Fe$_{5}$Co$_{2}$ (C2/m, monoclinic); DFT (r2SCAN); volume: 11 Å³ per atom
Co$_{7}$Ni$_{9}$ (Pm$\bar{3}$m, cubic); DFT (r2SCAN); volume: 11 Å³ per atom
RbLiCeCl$_{6}$ (P$\bar{3}$1c, trigonal); r2SCAN+rVV10; volume: 31 Å³ per atom
Mg3Rh2Pd (Cmmm); DFT (r2SCAN); volume: 15 Å³ per atom
La$_{6}$Mg$_{23}$S (Fm$\bar{3}$m, cubic); DFT (r2SCAN); volume: 26 Å³ per atom
YPd$_{8}$Au$_{2}$ (C2/m, monoclinic); DFT (r2SCAN); volume: 16 Å³ per atom
U2SiO8·2H2O (Fddd); DFT (r2SCAN); volume: 13 Å³ per atom; vs measured: volume 12.83 Å³/atom (diffraction)
Sc$_{3}$ZrFe$_{8}$ (R3m, rhombohedral); DFT (r2SCAN); volume: 15 Å³ per atom
Na$_{2}$UGeSe$_{4}$ (P2/m, monoclinic); r2SCAN+rVV10; volume: 25 Å³ per atom
RbAgTiBr$_{6}$ (P312, trigonal); r2SCAN+rVV10; volume: 34 Å³ per atom
CaMgCu$_{4}$ (F$\bar{4}$3m, cubic); DFT (r2SCAN); volume: 15 Å³ per atom
CaPd$_{3}$Cu$_{8}$ (P3m1, trigonal); DFT (r2SCAN); volume: 13 Å³ per atom
SnBr$_{2}$ (P6$_{3}$/m, hexagonal); r2SCAN+rVV10; volume: 32 Å³ per atom
VMnPd14 (P4/mmm); DFT (r2SCAN); volume: 15 Å³ per atom
LiTlY2S4 (Cmcm); DFT (r2SCAN); volume: 24 Å³ per atom
Cs$_{3}$CaCd$_{2}$Br$_{9}$ (P$\bar{3}$m1, trigonal); r2SCAN+rVV10; volume: 34 Å³ per atom